Simulation summary

Compound  Space group  System  Functional  Result  experimental value
TiSiC2  P3m1  +2% uniaxial strain along [1-100], other dimensions held  PBEsol  energy relative to the unstrained cell 4.643 meV/atom; uniaxial stress, positive in tension 6.701 GPa  -
YSeH  P-6m2  uniaxially strained by +1.6% along [11-20]  GW (G0W0@PBE)  theoretical band gap 2.31 eV  -
alpha-quartz SiO2  P3121  uniaxially strained by +1.2% along [0001]  PBEsol  mean transverse strain -0.074 %  -
NaAlSi  P4/nmm  under an applied pressure of 6 GPa  WC  theoretical band gap 0.00 eV  NaAlSi (P4/nmm) at ambient pressure: band gap 0 eV (a metal, no gap)
calcite CaCO3  -  -  PBEsol  lowest optical phonon at the zone centre (negative if imaginary) 100.2 cm⁻¹; mean lattice thermal conductivity at 300 K 3.022 W/(m K); lattice thermal conductivity across the c axis at 300 K 3.058 W/(m K); lattice thermal conductivity along the c axis at 300 K 2.951 W/(m K); mean lattice thermal conductivity at 300 K with a single isotope of each element 3.031 W/(m K)  thermal conductivity 3.6 W/(m K) (calcite, 298 K, average of literature measurements, mostly 20-35 C), thermal conductivity 3.52 W/(m K) (calcite, in the basal plane, 300 K), thermal conductivity 0.055 W/(cm K) (single crystal, along c, at 273 or 293 K)
zinc-blende ZnS  -  (001) biaxial strain, ε = -1%  PBEsol  shear modulus (Hill average) 34.41 GPa; Young's modulus (Hill average) 90.68 GPa; energy relative to the unstrained cell 1.489 meV/atom; Poisson's ratio (Hill average) 0.318; longitudinal speed of sound in a polycrystal 5.498 km/s  unstrained ZnS (F-43m): shear modulus 30.9 GPa (isotropic average of measured elastic constants); unstrained ZnS (sphalerite, F-43m): longitudinal speed of sound 5.36 km/s; unstrained ZnS (zincblende, F-43m): Young's modulus 75 GPa, Poisson's ratio 0.318 (polycrystal, CVD multispectral grade)
NaCl  -  under an applied pressure of 6 GPa  SCAN  theoretical smallest direct gap 6.800 eV  NaCl (NaCl type, Fm-3m) at ambient pressure: band gap 8.5 eV
HfTaC  R3m  -  PET-OMAD-S (machine-learned potential)  lowest optical phonon at the zone centre (negative if imaginary) 132.8 cm⁻¹  -